Co3Ag4Cu (P2/m, No. 10) by rSCAN (remark: doubtful: it includes the strain energy of another functional's geometry) -> heat of formation 0.37 eV per atom
Co3PtCu (R3m), at 7.5 GPa by r²SCAN -> a 2.569 Å, c lattice constant 30.91 Å, density ρ 12.27 g cm⁻³, mean nearest-neighbour (NN) spacing 2.470 Å, shortest center-to-vertex distance in the Cu coordination polyhedron 2.502 Å, distance from Cu to its farthest first-shell neighbor 2.569 Å
NiWAs2 (P63/mmc) by GGA-PBEsol -> heat of formation -0.18 eV per atom
Mg2HfBiO6 (R3), +1.2% biaxial strain in the (0001) plane by r²SCAN -> a 5.428 Å, c lattice constant 14.22 Å, density ρ 7.306 g cm⁻³, mean nearest-neighbour (NN) spacing 2.070 Å, shortest center-to-vertex distance in the Bi coordination polyhedron 2.217 Å, distance from Bi to its farthest first-shell neighbor 2.319 Å
Ti3Pt4Bi4 (I-42m, No. 121), biaxial ε_∥ = +2%, (100) plane by evGW0@r²SCAN -> theoretical band-gap energy 0.54 eV
C4H6Cl10Ge4 (P-1, No. 2), +1% [010] uniaxial strain, lateral dimensions fixed by r²SCAN+D3(BJ)-ATM -> elastic strain energy 0.072 meV atom⁻¹, σ_uniaxial (tensile > 0) 0.126 GPa
Ag2PuCl6 (C2/m, No. 12) by PET-OMat-S (machine-learned potential) -> min. optical phonon freq. at Γ (imag. as negative) 26.80 cm^-1
BaMoO4 (I41/amd, No. 141) by r²SCAN-L -> atomic volume 19.0 Å^3/atom [observed: BaMoO4 (I41/a): volume = 16.67 Å³/atom (298 K, diffraction)]